Calculated properties

At the r²SCAN level, WC-type zirconium monotelluride shows a volume of 24.3 Å³/atom. As measured, it has a volume of 23.63 Å³/atom (diffraction).

At the r²SCAN level, tetragonal bilayer Ruddlesden–Popper La327 shows a calculated VBM–CBM gap of 0.00 eV.

According to HSE06, ScBiO4 (Cmmm) (at 2 GPa) has a volume of 12.6 Å³/atom.

According to optPBE-vdW, Y$_2$ScNbO$_7$ (Cmcm, #63) (remark: doubtful) has an average electron effective mass of 1.71 m₀.

At the SCAN level, Al$_5$P$_2$As$_3$ (Imm2, #44) shows a calculated smallest valence-to-conduction band gap at the same k-point of 1.642 eV.

At the r²SCAN level, Ni3PdPt4Pb4 (I4mm) (-1.5% biaxial strain in the (100) plane) shows a volume of 17.6 Å³/atom.

According to r²SCAN, wurtzite LiBr (P63mc) has an average electron effective mass of 0.41 m₀.

According to PET-OMAD-S (machine-learned potential), Al$_4$SSe$_5$ (C2/m, #12) has a Voigt–Reuss–Hill shear modulus of 33.40 GPa, a Young's modulus (Voigt–Reuss–Hill average) of 83.21 GPa, a VRH Poisson's ratio of 0.246, a longitudinal sound speed in the polycrystalline material of 4.757 km s⁻¹, a polycrystalline shear wave velocity of 2.761 km s⁻¹ and an elastic Debye temperature θ$_D$ of 334.5 K.